## CsRbSc2O4 [P4mm]
r²SCAN+rVV10 results
net magnetic moment: 0.00 μB per atom

## Cu3Hg3Be3Al2BTe12 [#82]
r2SCAN meta-GGA results
volume: 27.0 Å³ per atom

## BaZn(BO3)F [P-6]
r2SCAN meta-GGA results
binding energy of a hydrogen-like donor: 122.63 meV
orbital radius of a hydrogen-like donor: 6.6 Å
static permittivity that screens a point charge: 9.7

## KNaLa4Ge2Te3 [#156]
DFT (PBEsol) results
net magnetic moment: 0.00 μB per atom

## Li5TiP3 [#44]
HSE06 hybrid DFT results
net magnetic moment: 0.00 μB per atom

## LiSbS2 [#148]
HSE06 hybrid DFT results
net magnetic moment: 0.00 μB per atom

## Th2CBr [#166]
r²SCAN+rVV10 results
bulk modulus: 80 GPa

## NdBeB2ON3 [#159]
r2SCAN meta-GGA results
remark: 4f moments left out
net magnetic moment: 0.00 μB per atom

## Mn2Sc3AlO8 [#212]
r²SCAN+U results
formation energy: -3.28 eV per atom

## Hf26Mo6N31 [#221]
a learned potential, on a structure that the potential relaxed and DFT didn't results
volume by a learned potential, on a structure that it relaxed and DFT didn't: 11.40 Å³ per atom
formation energy by a learned potential, on a structure that it relaxed and DFT didn't: -1.604 eV per atom
energy above rivals by a learned potential, on a structure that it relaxed and DFT didn't: 60 meV per atom

## Ca15Sn16RuO48 [#146]
B3LYP results
calculated band gap: 2.64 eV

## Cd3(BO3)2 [P-1]
r2SCAN meta-GGA results
net magnetic moment: 0.00 μB per atom

## Fe2AlB2 [#10]
r2SCAN meta-GGA results
shear modulus: 168 GPa
Young's modulus: 412 GPa
experiment: Fe2AlB2 (Cmmm): shear modulus 107.7 GPa (298 K, mechanical resonance), Young's modulus 264.5 GPa (298 K, mechanical resonance)

## GeSi2C3 [#36]
DD-RSH-CAM with spin-orbit coupling results
calculated band gap: 3.45 eV

## KNa3Ga4Te8 [P21]
r²SCAN+rVV10 results
bulk modulus: 24 GPa

## Sc3RuBr4 [#62]
r²SCAN+rVV10 results
formation energy: -1.46 eV per atom

## Y2CuO4 [#64]
r²SCAN+U (on a learned potential's structures, which DFT didn't relax again where its forces were small, with any size correction from that potential's own relaxations) results
migration barrier for O by vacancies in all three directions: 1.24 eV

## BeThO3(210) [#221]
r2SCAN meta-GGA results
remark: may be polar
surface energy: 1.66 J/m²

## LuY2Ni [#62]
r2SCAN meta-GGA results
largest atomic moment: 0.08 μB
magnetisation: 0.07 T
size of the spin polarisation at Fermi level: 14 %
lead of parallel spins over the best other order: 5 meV per magnetic atom

## Ba4Nb2O9 [#176]
r2SCAN meta-GGA results
volume: 17.7 Å³ per atom

## 3C-carborundum [#216], gap: HSE06
the Bethe-Salpeter equation (on r²SCAN's bands) results
binding energy of the lowest singlet exciton by the Bethe-Salpeter equation: 0.115 eV
height of the first bright exciton above the lowest singlet: 4 meV
separation of the lowest singlet from the first that isn't dark: 4 meV
total oscillator strength of the first bright exciton: 3.63 per nm³
best-polarised oscillator strength of the first bright exciton: 3.6 per nm³
experiment: exciton binding energy 27 meV (3C, not stated)

## Sr3Al2F12(100) [#230]
r2SCAN meta-GGA results
ionization potential: 7.70 eV

## Mn2Pt2Cu3 [C2/m]
r2SCAN meta-GGA results
density: 12.16 g/cm³
energy above competing phases: 90 meV/atom
cohesive energy: 4.56 eV/atom
states at Fermi level: 0.36 per eV per atom

## RbGaH3 [#189]
r2SCAN meta-GGA results
shear modulus: 7 GPa
Young's modulus: 18 GPa

## Cs2SrTaO4F [#63]
r2SCAN meta-GGA results
bulk modulus: 46 GPa

## LiHCO3 [P21/c]
r²SCAN+rVV10 results
volume: 8.1 Å³ per atom

## K2Nd18Te21 [P-3]
r²SCAN+rVV10 results
elongation of the equilibrium shape: 1
flatness of the equilibrium shape: 1
mean surface energy of the equilibrium shape: 0.53 J/m²
formation energy of a 5 nm particle: -1.535 eV per atom

## NiAs-type magnesium selenide [#194]
r2SCAN meta-GGA results
volume: 20.6 Å³ per atom

## CdZnSeS [Pmn21]
the study of doping limits (r²SCAN, against HSE06's band edges) results
p-type doping limit above the valence-band top: -0.34 eV
n-type doping limit below the conduction-band bottom: -0.47 eV
higher doping limit: -0.34 eV

## NaBiS2 [P2/c]
HSE06 with spin-orbit coupling results
excess of the least direct gap over the band gap by HSE06 with spin-orbit coupling: 0.01 eV
narrowing of HSE06's band gap by spin-orbit coupling: 0.82 eV

## Tl3Al5O12 [Ia-3d]
HSE06 hybrid DFT results
calculated least direct gap: 2.58 eV

## HgIn4Te2Se [P2/m], (111) surface
r²SCAN+rVV10 results
surface energy: 0.40 J/m²